Computed values

Al4PAs2Sb (P3m1) (on the lattice of Ga4PAs2Sb) was studied in revPBE+SOC, where its calculated E_g (direct) equals 0.403 eV.
Within HSE06@PBE, TaNbO5 (Pmn2_1) (+1.5% biaxial strain in the (010) plane, other dimensions held) is found to have a calculated band gap of 3.88 eV.
Al3Cu (Pm-3m) was studied in PBE, where its ρ_calc equals 3.972 g/cm3, its nearest-neighbor distance averaged over all atoms equals 2.775 angstrom, its lattice parameter a equals 3.924 angstrom and its average distance from the Al site to its 12 nearest neighbors equals 2.775 angstrom.
Experiment gives CrSBr (Pmmn) a saturation moment per atom of 0.9167 μB (orthorhombic layered van der Waals, single crystal, in a saturating field, magnetization). chromium sulfide bromide (Pmmn) was studied in r²SCAN+rVV10, where its net spin moment equals 1.00 μB per atom.
In experiments on CrF2 (P21/c), a = 3.505 Å (diffraction cell quoted from ICSD 31827, on the paper's own axes) and the density is 3.79 g/cm³ (monoclinic). Within r2SCAN, chromium(II) fluoride (P2_1/c) is found to have a lattice parameter a of 3.547 angstrom, a unit cell dimension b of 4.677 angstrom, a c-axis length of 5.532 angstrom, a ρ_calc of 3.845 g/cm3, a nearest-neighbor distance averaged over all atoms of 1.982 angstrom and an interaxial angle β in the conventional cell of 122.1 deg.
In the lab, YAlO3 (perovskite, Pnma) shows a = 3.68 Å (cubic or pseudocubic cell, on the paper's own axes). In the lab, unstrained YAlO3 (orthorhombic perovskite, Pnma) shows a density of 5.35 g/cm³. yttrium orthoaluminate perovskite (+2% uniaxial strain along [001]) was studied in PBEsol, where its lattice parameter a equals 5.297 angstrom, its unit cell dimension b equals 7.323 angstrom, its c-axis length equals 5.266 angstrom, its ρ_calc equals 5.329 g/cm3, its nearest-neighbor distance averaged over all atoms equals 1.977 angstrom and its d_min(Y–first shell) equals 2.257 angstrom.
Within SevenNet-0 (machine-learned potential), Ga2AlP3 (Cc) is found to have an average volume per atom of 20.9 A^3/atom.
Within PBEsol, a sheet of Bi4Sb2S9 is found to have an electron effective mass of 0.15 mₑ.